r²SCAN+rVV10 gives C$_{38}$H$_{18}$O$_{12}$S$_2$ (P$\bar{1}$) a volume of 10 Å³/atom.
r2SCAN predicts that AuGeAs2 (I-42d) has a volume of 24 Å³/atom.
r2SCAN predicts that Fe$_2$NiB$_2$ (Cmmm) has a volume of 9 Å³/atom.
r2SCAN predicts that Y$_5$SnGe$_2$ (I4/mcm) has a volume of 26 Å³/atom.
r2SCAN predicts that Sr2Mg4Sn3Bi (P-4m2) has a volume of 29 Å³/atom.
r²SCAN+rVV10 predicts that Pb$_3$SbBr$_3$ (P2$_1$/m) has a volume of 35 Å³/atom.
r2SCAN gives La$_5$Pt$_2$Sb (I4/mcm) a volume of 30 Å³/atom.
r²SCAN+rVV10 predicts that C$_8$H$_5$Cl$_2$NO$_2$S$_4$ (P$\bar{1}$) has a volume of 14 Å³/atom. Experimentally, it has a volume of 14.67 Å³/atom (293 K, diffraction).
r2SCAN gives Yb2RuB6 (Pbam) a volume of 10 Å³/atom.
r2SCAN predicts that BaZn$_2$Al$_2$ (I4/mmm) has a volume of 23 Å³/atom.
r2SCAN predicts that Sc$_5$Ni$_4$Au (P4/mmm) has a volume of 16 Å³/atom.
r²SCAN+U gives CeMn(AsO₄)₂ (I4̄m2) a volume of 13 Å³/atom.